ordered In0.6Al0.4P0.4As0.6 (#160), +0.5% biaxial strain in the (0001) plane by HSE06 → volume 25.3 Å³ per atom
MgSiZr (#187) by PET-OMAD-S (machine-learned potential) (remark: doubtful: it relaxed to a cell whose proportions differ from the given one's by over 8%) → volume 17.9 Å³ per atom
AgBaCd2Zn (#107) by SevenNet-l3i5 (machine-learned potential) → volume 26.6 Å³ per atom
OSSb2Se (#12) by r²SCAN+D3(BJ) → volume 22.8 Å³ per atom
Al3AsNP (#44), -2% biaxial strain in the (001) plane by PET-OMat-S (machine-learned potential) → volume 17.2 Å³ per atom
BrI (#63) by r²SCAN+D3(BJ) (remark: doubtful: it relaxed to a cell whose proportions differ from the given one's by over 8%) → volume 37.4 Å³ per atom
calcium oxide (#194), -0.75% biaxial strain in the (0001) plane by PET-MAD-S 1.6 (machine-learned potential) → volume 13.6 Å³ per atom [observed: unstrained CaO (Fm-3m): volume = 13.95 Å³/atom (298 K, diffraction)]
Co6Ge3Ti2Zr (#71) by SOGGA11 → volume 13.5 Å³ per atom
CrIr (Pmma) by GGA-PBEsol → volume 12.7 Å³ per atom
Cs3F6Zn (#2) by HSE06 → volume 21.2 Å³ per atom
Ta2O5 (Cmmm), at 6 GPa by r²SCAN → volume 13.5 Å³ per atom [observed: Ta2O5 (Pmmm) at ambient pressure: volume = 12.73 Å³/atom (diffraction)]
Mo7Ta (#123) by EAM (force field) → volume 15.8 Å³ per atom
GaIn5S3Se3 (#156), +0.75% biaxial strain in the (0001) plane by PET-OMAD-S+D3(BJ) (machine-learned potential) → volume 25.4 Å³ per atom
chalcopyrite copper aluminum ditelluride, at 1 GPa by rVV10 → volume 28.1 Å³ per atom
AuGaPPd4 (#123) by r²SCAN-L → volume 15.6 Å³ per atom
CoKO2 (#129), +1% biaxial strain in the (001) plane by HSE06 (remark: not the ground state) → volume 14.7 Å³ per atom [observed: unstrained CoKO2 (P4/nmm): volume = 14.36 Å³/atom (diffraction)]
LaN6W2Y (#38) by optB88-vdW → volume 14.6 Å³ per atom
NiSiO3 (R-3) by GGA-PBEsol → volume 8.7 Å³ per atom
AcHgIO6 (#149), +2% biaxial strain in the (10-10) plane by PET-MAD-S 1.6+D3(BJ) (machine-learned potential) → volume 15.6 Å³ per atom
Be2Cd3Te5 (#119) by PET-OMat-S (machine-learned potential) → volume 30.4 Å³ per atom
BGa3P4 (#8) by GGA-PBEsol → volume 17.7 Å³ per atom
L12-ordered CoNi3, +2.4% biaxial strain in the (001) plane by r²SCAN+rVV10 (remark: doubtful: the cells may be in different spin or electronic states, so their differences needn't come from the stated change) → volume 10.6 Å³ per atom
zinc-blende magnesium sulfide by WC → volume 23.0 Å³ per atom [observed: MgS (Fm-3m): volume = 17.61 Å³/atom (diffraction)]
ordered Sn0.125Ge0.75Si0.125 (#160) by r²SCAN → volume 24.0 Å³ per atom